[vdW-DF-cx] In2AlBP4 (Cm, #8) (remark: doubtful: it includes the strain energy of another functional's geometry): ΔE_f = -0.11 eV atom⁻¹
[DFT-PBEsol] Li4Cu2AgAl (R-3m), (11-20) surface, 4.2 Å film: surface energy = 0.59 J m-2
[DFT-PBEsol] PbMgSeTe (R3m): length of lattice vector a = 4.215 Å, cell parameter along the c axis = 20.97 Å
[RPBE+D3] Si6GeC5 (P31m, #157), point defect Ge_C^0 (site 1 of 2), supercell size: 36 atoms: computed largest E_g near the Fermi energy = 0.766 eV, computed energy gap between occupied and unoccupied states = 0.766 eV
[PBE+D3(BJ)] In2Ga2SSe3 (P3m1, #156): length of lattice vector a = 3.847 Å, cell parameter along the c axis = 16.28 Å
[AM05] Ga2O3, (100) film, about 12 Å thick: electron affinity χ = 5.06 eV
[DFT-PBEsol] WC-type MoP, (11-20) surface plane, 4.9 Å thick layer (remark: doubtful: it includes the strain energy of another functional's geometry): surface energy = 2.48 J m-2
[DFT (LDA)] Ga2PSb (R3m), neutral Ga vacancy (next to 1 P and 3 Sb), 32-atom cell: computed energy gap between occupied and unoccupied states = 0.000 eV
[DFT-PBE] InGaN2 (P3m1, #156), (11-20) surface plane, 10.1 Å thick layer: electron affinity χ = 4.59 eV
[TPSS] gamma-InSe (R3m), sheet, 2 layers: electron affinity χ = 4.53 eV; vs measured: InSe (layered, R3m): electron affinity 4.45 eV (few layers)
[rigid-ion Morse (force field)] MgZnO2 (R3m, #160), (11-20) surface plane, 8.0 Å thick layer: surface energy = 1.28 J m-2
[RPBE] InN (F-43m, #216), (110) surface plane, 7.1 Å thick layer: computed bandgap energy = 0.64 eV; vs measured: bulk InN (zincblende, F-43m): band gap 0.61 eV (direct)